Calculated properties

| formula | space group | system | method | remark | result | observed |
|---|---|---|---|---|---|---|
| ScPO4 | P6222 | - | LAK | - | computed E_g (direct) 5.252 eV | - |
| BaOsGeO6 | P312, trigonal | +1.2% shear deformation between [1-100] and [11-20] | PBEsol | - | strain energy per atom 0.314 meV per atom; shear stress τ 0.591 GPa | - |
| BaCu2Si | P63/mmc | - | PBEsol | - | average volume per atom 21 Å^3/atom | - |
| InAl2P2Sb | Cm, monoclinic | - | mBEEF | doubtful | harmonic average of the effective mass of holes over crystal directions 0.259 m_0 | - |
| CrPt4 | I4/m | - | PBEsol | not the ground state | average volume per atom 14 Å^3/atom | - |
| PdO2F2 | P-1, triclinic | - | LDA | doubtful: it relaxed to a cell whose proportions differ from the given one's by over 8%; without LO-TO splitting | highest phonon wavenumber at q = 0 (without LO–TO splitting) 1223 cm-1 | - |
| lithium azide | R-3m, rhombohedral | +3.38% shear deformation between [0001] and [1-100] | PBEsol | without LO-TO splitting | highest phonon wavenumber at q = 0 (without LO–TO splitting) 2275 cm-1 | unstrained LiN3 (C2/m): highest zone-centre phonon 2092 cm⁻¹ (infrared-active asymmetric azide stretch) |
| TiMoS2Te2 | P-6m2, hexagonal | - | HSE06 | doubtful: it includes the strain energy of another functional's geometry | formation energy per atom -0.8 eV/atom | - |
| Al4Si3GeO14 | R-3m, rhombohedral | - | rigid-ion Morse (force field) | - | arithmetic mean of the Voigt and Reuss shear moduli 79.30 GPa; E_VRH 214.6 GPa; C11 405.6 GPa; C12 298.1 GPa; C13 168.8 GPa; C33 255.3 GPa | - |
| Sc3GaSe3S3 | R3 | - | LDA | - | computed E_g (direct) 1.295 eV | - |
| FeNiAs | P-62m, hexagonal | spin-parallel state | PBEsol | - | unit-cell parameter a 5.956 angstrom; lattice constant c 3.492 angstrom; mass per unit volume 8.800 g/cm^3; mean NN distance 2.313 angstrom | - |
| In5Ga2N7 | R3m, rhombohedral | - | GFN1-xTB (tight binding) | - | compression modulus 82 GPa | - |